Calculated properties

r²SCAN+rVV10 predicts that orthorhombic ThSe2 (Pnma) has a volume per atom of 25.4 A^3/atom. In experiments on it, the volume is 25.41 Å³/atom (diffraction).

DFT (PBE) predicts that rhombohedral Li2BaMg2Si2 (R-3m) has a volume per atom of 22.5 A^3/atom. When it is measured, the volume is 22.52 Å³/atom (293 K, diffraction).

r2SCAN meta-GGA predicts that tetragonal LaZnNTe (P4/nmm) has a volume per atom of 24.3 A^3/atom.

r2SCAN meta-GGA predicts that Cu6FeO8 (Fm-3m) has a volume per atom of 12.3 A^3/atom.

r²SCAN+rVV10 predicts that rhombohedral ScSiTe3 (R-3) has a volume per atom of 30.7 A^3/atom.

r²SCAN+rVV10 gives tetragonal Rb2PtBr5 (I4/mmm) a volume per atom of 34.5 A^3/atom.

r2SCAN meta-GGA gives cubic KLiTe (F-43m) a volume per atom of 29.4 A^3/atom. Measurements on KLiTe (P4/nmm) find a volume of 30.12 Å³/atom (diffraction).

r²SCAN+U gives monoclinic Li3Ni2NbO6 (C2/m) a volume per atom of 9.0 A^3/atom.

DFT (PBE) gives rhombohedral EuO(OH) (R-3m) a volume per atom of 14.0 A^3/atom.

r²SCAN+U gives Co3MnO4 (Pmn21) a volume per atom of 12.3 A^3/atom.

r²SCAN+rVV10 gives rhombohedral PbBiAsTe (R3m) a volume per atom of 30.8 A^3/atom.

r2SCAN meta-GGA gives Pb2LuSbO6 (R-3) a volume per atom of 14.0 A^3/atom.

r²SCANh gives LaZrN2Cl (P3m1) a volume per atom of 18.8 A^3/atom.

r²SCAN+rVV10 gives tetragonal Hg2CdZnSe4 (I-42m) a volume per atom of 27.0 A^3/atom.

r2SCAN meta-GGA predicts that K2MgSiS4 (C2) has a volume per atom of 27.1 A^3/atom.

r2SCAN meta-GGA predicts that NbRuGe (Pnma) has a volume per atom of 15.5 A^3/atom.

r2SCAN meta-GGA gives orthorhombic CsLu3O5 (Pmmm) a volume per atom of 16.8 A^3/atom.

r2SCAN meta-GGA gives tetragonal CaCdS2 (P4/mmm) a volume per atom of 21.7 A^3/atom.

r2SCAN meta-GGA gives Pa2TiN3 (Immm) a volume per atom of 13.7 A^3/atom.

r²SCAN+U gives orthorhombic LiVO(PO4) (Pnma) a volume per atom of 10.5 A^3/atom.

rev-vdW-DF2 gives rhombohedral RaSn2As2 (R-3m) a volume per atom of 30.8 A^3/atom.

r2SCAN meta-GGA predicts that monoclinic KMo2F7 (C2) has a volume per atom of 15.4 A^3/atom.

DFT (PBE) gives orthorhombic ScPt (Cmcm) a volume per atom of 18.9 A^3/atom. When ScPt (Pm-3m) is measured, the volume is 17.48 Å³/atom (diffraction).

DFT (PBE) gives trigonal CsHgCl3 (P3221) a volume per atom of 35.5 A^3/atom. When CsHgCl3 (P21/c) is measured, the volume is 31.11 Å³/atom (diffraction).